DFT results

1. manganese metasilicate (MnSiO3) [R-3], on the lattice of MnGeO3: DD-RSH-CAM total magnetic moment per atom 0.00 Bohr magnetons per atom
2. CuKF2 [I-42d]: DFT (PBEsol) formation enthalpy -1.70 eV atom⁻¹
3. CuBa4LiC2O10 [I-42m]: BLYP+D3 calculated band-gap energy 1.12 eV
4. InNa2SbI5Br [P1]: DFT (r2SCAN) average distance from Br to its 4 nearest neighbors 3.050 Å
5. CaLi2OTe [P4/mmm]: DFT (r2SCAN) formation enthalpy -1.92 eV atom⁻¹
6. ordered Sr0.5Ca0.5Se3 [P-4]: hybrid DFT (HSE06) calculated band-gap energy 1.92 eV
7. Sr2CuInO3S [P4/nmm]: DSH calculated smallest valence-to-conduction band gap at the same k-point 3.016 eV [measured: band gap = 2.29 eV (powder, diffuse reflectance)]
8. Ga2BaSe4 [Cccm]: BEEF-vdW volume per atom 30.7 Å³/atom